Compound & Space group & Case & Functional & Result & experimental value \\
\hline
Zr$_{7}$Sc$_{20}$N$_{26}$ & R$\bar{3}$m, no. 166 & - & r2SCAN, from the optical spectrum & plasma energy of the free electrons 3.17 eV & - \\
BiGeC2NH8S4 & P21 & - & r2SCAN+rVV10 & magnetic moment 0.00 μB/atom & - \\
InPdTiLi & F$\bar{4}$3m, no. 216 & temperature: 600, bands: hse06, carriers: holes, doping: 19 & AMSET without the carriers' screening of phonons (r2SCAN's bands fitted to HSE06's, with spin-orbit coupling) & Seebeck coefficient with 10¹⁹ holes per cm³ at 600 K by AMSET 572 μV/K; peak power factor with holes at 600 K by AMSET 111.5 μW/(cm K²); peak power factor with holes at 600 K by AMSET along the best axis 111.5 μW/(cm K²); ratio of the best axis's peak power factor with holes at 600 K by AMSET to the worst axis's at that doping 1.0; peak figure of merit with holes at 600 K for an assumed lattice 2.50 & - \\
α-arsenic tritelluride & - & - & r2SCAN+rVV10 & bulk modulus 26 GPa & bulk modulus = 24 GPa (powder, high-pressure X-ray diffraction) \\
TiMn$_{3}$O$_{8}$ & Pm, no. 6 & - & r2SCAN+U, with HSE06's ε∞ & static dielectric constant 19.8 & - \\
W$_{4}$V$_{2}$CaS$_{12}$ & P$\bar{3}$1m, no. 162 & - & r2SCAN+rVV10 & formation energy -1.11 eV/atom & - \\
NiMgO$_{2}$ & P4/mmm, no. 123 & temperature: 300 & Boltzmann equation in PET-OMat, on a structure that the potential relaxed and DFT didn't & share of the lattice thermal conductivity that is tunnelling between modes at 300 K by the Boltzmann equation in a learned potential 2.42 %; share of the heat-carrying phonons' scattering that is by four-phonon collisions at 300 K by the Boltzmann equation in a learned potential 5.7 %; free path beyond which half of the heat is carried at 300 K by the Boltzmann equation in a learned potential 130.9 nm; lattice thermal conductivity along a at 300 K by the Boltzmann equation in a learned potential 23.87 W/(m K); lattice thermal conductivity along b at 300 K by the Boltzmann equation in a learned potential 23.87 W/(m K); lattice thermal conductivity along c at 300 K by the Boltzmann equation in a learned potential 22.22 W/(m K) & - \\
CaGa2Si2As2 & R-3m & - & DFT-HSE06 & theoretical least direct gap 1.13 eV & - \\
calcium metaborate (CaB$_{2}$O$_{4}$) & P2$_{1}$/c, no. 14 & - & DFT-HSE06 & theoretical least direct gap 8.49 eV & - \\
infinite-layer SrCuO2 & P4/mmm & - & r2SCAN+U & volume 13.2 Å³/atom & - \\
Sc$_{2}$Ba$_{2}$O$_{5}$ & Pbam, no. 55 & - & DFT-HSE06 & theoretical least direct gap 4.32 eV & - \\
NbTiAlO$_{6}$ & P4$_{2}$nm, no. 102 & - & DFT-r2SCAN & magnetic moment 0.00 μB/atom & - \\
SnAlAuTe$_{4}$ & I$\bar{4}$, no. 82 & - & DFT-r2SCAN & magnetic moment 0.00 μB/atom & - \\
MgPtO2 & C2/m & - & DFT-HSE06 & theoretical least direct gap 3.05 eV; density 9.52 g/cm³ & - \\
Rb4Hf2(O2)F10 & C2/m & element: O & r2SCAN+rVV10, harmonic & lowest optical phonon at Γ (negative if imaginary) by r2SCAN 43 cm⁻¹; highest phonon at Γ without the LO shift by r2SCAN 880 cm⁻¹; lowest phonon among the waves that double the cell (negative if imaginary) by r2SCAN 32 cm⁻¹; most imaginary phonon (negative, or 0 if there is none) by r2SCAN 0 cm⁻¹; top of the phonon spectrum by r2SCAN 880 cm⁻¹; mean phonon frequency by r2SCAN 248 cm⁻¹ & - \\
Bi$_{4}$Te & P$\bar{3}$m1, no. 164 & - & r2SCAN+rVV10 & volume 35.3 Å³/atom & - \\
In$_{3}$Ag$_{2}$AsS$_{4}$ & Cmc2$_{1}$, no. 36 & - & DFT-r2SCAN & density 5.00 g/cm³; energy above competing phases 21 meV/atom; cohesive energy 3.29 eV/atom & - \\
SnRhZr & P$\bar{6}$2c, no. 190 & - & anisotropic Eliashberg theory in r2SCAN & superconducting temperature by anisotropic Eliashberg theory in r2SCAN 1.0 K & - \\
ZnBe4Te4Se & R3m & - & DFT-HSE06 & volume 22.5 Å³/atom & - \\
RhPtSb & Pnma & - & r2SCAN+rVV10 & volume 16.9 Å³/atom & - \\
BiIn$_{4}$Te$_{2}$ & I4$_{1}$/amd, no. 141 & (110) face & r2SCAN+rVV10 & surface energy 0.36 J/m2 & - \\
Y$_{2}$TeI$_{2}$ & R$\bar{3}$m, no. 166 & - & r2SCAN, for the best-conducting or the mean polarisation & energy of the lowest plasmon for the best-conducting or the mean polarisation 2.41 eV & - \\
rhombohedral LuV(BO$_3$)$_2$ & #148 & temperature: 300 & DFT-HSE06 & share of the heat-carrying phonons' scattering that is by four-phonon collisions at 300 K by the Boltzmann equation in HSE06 3.9 %; free path beyond which half of the heat is carried at 300 K by the Boltzmann equation in HSE06 78.2 nm & - \\
HfSr$_{4}$Sb$_{4}$ & P$\bar{4}$3n, no. 218 & - & r2SCAN+rVV10 & shear modulus 19 GPa; Young's modulus 48 GPa & - \\